Computed values

- Mg₅ZnO₆ [No. 123], (001) biaxial strain, ε = +2%: DFT (PBEsol) (remark: without LO-TO splitting) maximum zone-center phonon frequency (no LO-TO splitting) 663 cm⁻¹
- TiRu3C [Pm-3m]: DFT (PBEsol) (remark: without LO-TO splitting) maximum zone-center phonon frequency (no LO-TO splitting) 599 cm⁻¹
- NaAlAsH [No. 186]: hybrid DFT (HSE06) (remark: without LO-TO splitting) maximum zone-center phonon frequency (no LO-TO splitting) 1669 cm⁻¹
- Ti₃Co [No. 71], +3% shear, axes [100] and [001]: hybrid DFT (HSE06) (remark: without LO-TO splitting) maximum zone-center phonon frequency (no LO-TO splitting) 304 cm⁻¹
- In₄GeBi₂S [No. 121], in the In₄GeSb₂S lattice: PET-MAD-S 1.6 (machine-learned potential) (remark: without LO-TO splitting) maximum zone-center phonon frequency (no LO-TO splitting) 229 cm⁻¹
- Cu₂ZnGeSe₃Te [No. 8]: DFT (PBEsol) (remark: without LO-TO splitting) maximum zone-center phonon frequency (no LO-TO splitting) 250 cm⁻¹
- L12 Au₃Ni: DFT (PBEsol) (remark: without LO-TO splitting) maximum zone-center phonon frequency (no LO-TO splitting) 178 cm⁻¹
- ZnMoO₄ (zinc molybdate) [No. 88]: PET-MAD-S 1.6 (machine-learned potential) (remark: without LO-TO splitting) maximum zone-center phonon frequency (no LO-TO splitting) 863 cm⁻¹; vs experiment: ZnMoO4 (P2/c): highest zone-centre phonon 878 cm⁻¹ (powder, FT-Raman)